RPBE predicts that BaTaNb₂O₆ (barium tantalum niobium oxide) in Cm, no. 8 (remark: doubtful: it includes the strain energy of another functional's geometry) has an E_form of -2.02 eV atom⁻¹. DFT (LDA) gives LaIrSi3 in I4mm a density of states N(E) averaged over approximately EF ± 0.2 eV of 0.324 states/eV per atom. WC gives CoPt₂NiSi₂ (cobalt platinum nickel silicide) in R3m, no. 160 (pressurized to 6 GPa) a density of states N(E) averaged over approximately EF ± 0.2 eV of 0.632 states/eV per atom. DFT-PBE gives ZrTiPt2Si4 in Pm (+1.5% biaxial strain in the (010) plane, other dimensions held) a density of states N(E) averaged over approximately EF ± 0.2 eV of 0.368 states/eV per atom, a strain energy of 6.311 meV/atom and an average in-plane normal stress (+ tensile, − compressive) of 4.510 GPa. In the lab, RbF (NaCl structure, Fm-3m) shows a band gap of 10.35 eV. GW (G₀W₀@PBE) predicts that rubidium fluoride in F4̄3m, no. 216 has a calculated lowest direct band-gap energy E_dir of 8.309 eV. TPSS predicts that a sheet of In₅GaSe₆ (indium gallium selenide) (remark: doubtful) has an ionization potential (IP) of 6.02 eV. DFT-PBEsol predicts that Ti2PdSi3 in C222 (remark: doubtful: it includes the strain energy of another functional's geometry) has an E_form of -0.54 eV atom⁻¹. MACE-MPA-0 (machine-learned potential) gives ordered Mg₀.₅Zn₀.₅O in R3̄m, no. 166 (remark: without LO-TO splitting) a highest phonon wavenumber at q = 0 (without LO–TO splitting) of 512 cm⁻¹. Experimentally, HfO2 (phase not stated) has a smallest direct gap of 5.9 eV. PBEsol0 predicts that hafnium(IV) oxide in C2/m, no. 12 has a calculated lowest direct band-gap energy E_dir of 7.602 eV. In the lab, unstrained GaAs (F-43m) shows a volume of 22.59 Å³/atom (diffraction). DFT-r2SCAN gives zincblende gallium monoarsenide in F4̄3m, no. 216 (under biaxial strain of +3% in the (001) plane) a V/N of 23.5 Å³/atom. GLLB-SC predicts that beta-Si3N4 in P63/m has a hole effective mass (harmonic mean over directions) of 1.166 m_e. DFT-PBEsol predicts that CrWN₂ (chromium tungsten nitride) in P3̄m1, no. 164 (uniaxially strained by +2% along [0001]) (remark: doubtful) has a lattice constant a of 2.758 Å, a length of lattice vector c of 5.497 Å, a mass density of 12.10 g/cm^3, an average distance from each atom to its closest neighbor of 2.074 Å, a minimum distance from W to its nearest neighbors of 2.166 Å and a maximum distance from W to its first-shell neighbors of 2.166 Å. When Li3N (P63/mmc) is measured, a = 3.562, c = 6.336 Å (293 K, powder X-ray diffraction). When Li3N (hexagonal, P6/mmm) is measured, the density is 1.2954 g/cm³. DFT-PBEsol predicts that beta-trilithium nitride in P6₃/mmc, no. 194 has a lattice constant a of 3.524 Å, a length of lattice vector c of 6.270 Å, a mass density of 1.716 g/cm^3 and an average distance from each atom to its closest neighbor of 2.042 Å. PET-OMat-S (machine-learned potential) predicts that Sn4Si4C5Ge3 in Pm (-1.5% biaxial strain in the (100) plane) has a strain energy of 4.417 meV/atom and an average in-plane normal stress (+ tensile, − compressive) of -2.792 GPa. DFT-PBE predicts that O₆SiSnZn₂ in R3, no. 146 has a hole effective mass (harmonic mean over directions) of 2.151 m_e. DFT-PBE predicts that AlGaNP in Pc, no. 7 has a V/N of 15.7 Å³/atom. rev-vdW-DF2 gives GeSc₂Te₄ in R3m, no. 160 an E_form of -0.87 eV atom⁻¹. MACE-MPA-0 (machine-learned potential) predicts that ordered Ta₀.₅Nb₀.₅N in P3m1, no. 156 (remark: without LO-TO splitting) has a highest phonon wavenumber at q = 0 (without LO–TO splitting) of 480 cm⁻¹. revTPSS predicts that rock-salt LuTe in Fm-3m has a density of states N(E) averaged over approximately EF ± 0.2 eV of 0.539 states/eV per atom and an average vF of 8.346 10⁵ m/s. DFT-PBEsol gives Lu₂YSc₃O₉ (lutetium yttrium scandium oxide) in P3m1, no. 156 (under biaxial strain of -3% in the (0001) plane) a hole effective mass (harmonic mean over directions) of 0.922 m_e, a strain energy of 21.71 meV/atom and an average in-plane normal stress (+ tensile, − compressive) of -9.768 GPa. MACE-MPA-0 (machine-learned potential) predicts that the Mo-Ag compound MoAg in P4/nmm, no. 129 has a V/N of 17.2 Å³/atom. DFT-PBE predicts that TaTiCN in P3m1 (on the lattice of TaMoCN) (remark: doubtful) has an average vF of 3.236 10⁵ m/s. DFT-PBE gives InGaAlSb₃ (indium gallium aluminum antimonide) in P3m1, no. 156 (remark: without LO-TO splitting) a highest phonon wavenumber at q = 0 (without LO–TO splitting) of 302 cm⁻¹. DFT-PBE predicts that YNi₄B₄ (yttrium nickel boride) in P4₂/nmc, no. 137 has a calculated band gap on the k-point mesh, which may exceed the true gap (0 if below 0.1 eV) of 0.00 eV.